Calculated properties

Li2ZnSnS4 (Pc) was studied in r2SCAN's bands fitted to HSE06's (with spin-orbit coupling), where its energy gap Eg of the band structure used, at the HSE06+SOC level equals 3.37 eV.

Within DD-r2SCANH with spin-orbit coupling, W4Sr7O19 (C2/m) is found to have a DD-r²SCANH direct–fundamental gap difference Eg,dir − Eg of 0.00 eV.

Within r2SCAN+rVV10, BiNiNd (F-43m) (remark: 4f moments left out) is found to have a total magnetic moment per atom of 0.00 Bohr magnetons per atom.

Ge2SeS (P21/m) was studied in r2SCAN+rVV10, where its lattice thermal conductivity along the most conductive direction at 300 K (BTE, r2SCAN) equals 8.37 W/(m·K).

Within r2SCAN+D4, the (11-20) facet of SiTe (R3m) is found to have a γ_surf of 0.47 J/m².

Within r2SCAN, CdZn3S4 (P3m1) is found to have a calculated energy gap of 2.11 eV. In experiments on Cd0.25Zn0.75S (alloy, P63mc), the band gap is 3.2 eV (film, optical absorption).

Within r2SCAN, Mg2InAsN4 (Pmn21) is found to have a density of 4.79 g cm⁻³, a formation energy with respect to competing phases of -12 meV per atom and a cohesive energy Ec of 4.01 eV/atom.

The (111) facet of Co2FeMn (Fm-3m) was studied in r2SCAN, where its γ_surf equals 2.79 J/m².

Sb2TeS2 (R-3m) was studied in HSE06+D3, where its calculated smallest direct gap equals 1.21 eV, its density equals 5.65 g cm⁻³ and its formation energy with respect to competing phases equals 115 meV per atom.

Ga3CuP2Se2 (P-4m2) was studied in r2SCAN+rVV10, where its density equals 4.91 g cm⁻³, its formation energy with respect to competing phases equals 8 meV per atom and its cohesive energy Ec equals 3.74 eV/atom.

Within PBEsol, chalcopyrite ZnSiAs2 (I-42d) (temperature: 300, grain: 20) is found to have a κL along the c axis at 300 K from the phonon BTE with PBEsol of 17.48 W/(m·K). Experimentally, ZnSiAs2 (I-42d) has a thermal conductivity of 0.14 W/(cm K) (300 K).

Within r2SCAN+rVV10, Y2BaSe4 (Pnma) is found to have a phononic thermal conductivity κph parallel to the crystallographic a axis at 300 K from the BTE at the r2SCAN level of 1.84 W/(m·K), a r2SCAN lattice thermal conductivity κL in the b direction at 300 K from the phonon Boltzmann equation of 4.08 W/(m·K), a lattice contribution to the c-axis thermal conductivity at 300 K from Boltzmann transport theory at the r2SCAN level of 1.90 W/(m·K), a r2SCAN BTE mean free path Λ50 at 50% thermal conductivity accumulation at 300 K of 24.6 nm, a κL (avg., isotopically pure, 300 K, r2SCAN-BTE) of 2.65 W/(m·K) and a four-phonon scattering fraction for heat-carrying modes at 300 K from the Boltzmann transport equation with r2SCAN of 7.2 %.